PtY (Pm-3m) / PBE / density 11.00 g/cm³ / cohesive energy 6.06 eV/atom / states at Fermi level 0.54 per eV per atom
NbNaSe2 (P63/mmc) / r2SCAN+rVV10 / density 5.64 g/cm³ / cohesive energy 4.53 eV/atom
Rh6LiB (R-3) / r²SCAN / volume 13 Å³ per atom
Rh3Ce2Si (R-3m) / r²SCAN / magnetic moment 0.0 μB per atom
wurtzite MnO (P63mc) / r2SCAN+U+rVV10 / magnetic moment 0.0 μB per atom
MnCsCl4 (P4/mbm), transition: Néel / r2SCAN linear response / Curie-Weiss temperature by linear response 496 K / magnon bandwidth by linear response 137 meV
WMgF6 (R-3) / r2SCAN+U / magnetic moment 0.2 μB per atom
Cr3Li5O8 (P1) / r2SCAN+U / magnetic moment 0.4 μB per atom
VNbO2 (R-3m) / r²SCAN / volume 11 Å³ per atom
GaCo3 (Fm-3m), transition: Curie / PBE linear response / Curie-Weiss temperature by linear response 1195 K / magnon bandwidth by linear response 856 meV
Sn2Ni3Gd (P6/mmm) / PBE / bulk modulus 101 GPa
Sb2PoTe2 (R-3m) / HSE06 / computed band gap 0.1 eV
PbCsAs (P63mc) / HSE06 / computed least direct gap 0.89 eV
AgMgGaF6 (Imma) / r²SCAN / formation energy -2.8 eV per atom
SnPt2U2 (P4/mbm), spin-restricted / r²SCAN / density 15.32 g/cm³ / cohesive energy 5.61 eV/atom / states at Fermi level 1.825 per eV per atom
AuAgY2 (Fm-3m) / r²SCAN / magnetic moment 0.0 μB per atom
AuOCl (Pmmn) / optB86b-vdW / volume 19 Å³ per atom; vs experimental value: AuOCl (R-3): volume 18.98 Å³/atom (diffraction)
ReCr2Mg3O8 (P-4m2) / r²SCAN / formation energy -2.3 eV per atom
La4BaSb4Se (I4/mmm) / r²SCAN / magnetic moment 0.0 μB per atom
Ba2Cd(CN)6 (P-3m1) / r²SCAN / density 3.12 g/cm³ / energy above competing phases 404 meV/atom / cohesive energy 5.41 eV/atom
AlCuMn2Ba2P4 (P42/nmc), transition: Néel / r2SCAN linear response / Curie-Weiss temperature by linear response -3068 K
KSrCrF6 (P31c) / r2SCAN+U (remark: the magnetic order is undecided) / largest atomic moment 2.39 μB / magnetisation 0.28 T / lead of parallel spins over the best other order 0.0 meV per magnetic atom
As2PoTe2 (P21/c) / r2SCAN+rVV10 / formation energy 0.0 eV per atom
Cs2PdSb2 (Cmcm) / r²SCAN / density 5.11 g/cm³ / energy above competing phases -63 meV/atom / cohesive energy 2.74 eV/atom
V2HgI4 (Fd-3m) / r2SCAN+U+rVV10 / magnetic moment 0.9 μB per atom
C17F4 (P3m1) / r2SCAN+rVV10 / formation energy -0.5 eV per atom
HoBS3 (P63/m) / HSE06 (remark: 4f levels left out) / computed band gap 2.8 eV
TaTl2KTe4 (I-42m) / HSE06 / computed band gap 2.1 eV
CuKF4 (Immm) / r²SCAN / largest atomic moment 1.14 μB / magnetisation 0.00 T / lead of parallel spins over the best other order -181.2 meV per magnetic atom
Zr2MnCo2Ga (R-3m) / r²SCAN (remark: the magnetic order is undecided) / largest atomic moment 3.06 μB / magnetisation 0.06 T / size of the spin polarisation at Fermi level 7 % / lead of parallel spins over the best other order -34 meV per magnetic atom
ZrO2 (P42/nmc) / PBE / shear modulus 47 GPa / Young's modulus 129 GPa; vs experimental value: Young's modulus 200 GPa (tetragonal, ceramic); ZrO2 (monoclinic, P21/c): shear modulus 97 GPa (polycrystal, extrapolated to zero porosity)
Mn4LuSi2 (Cmmm) / r²SCAN / density 7.11 g/cm³ / energy above competing phases 36 meV/atom / cohesive energy 4.20 eV/atom / states at Fermi level 0.33 per eV per atom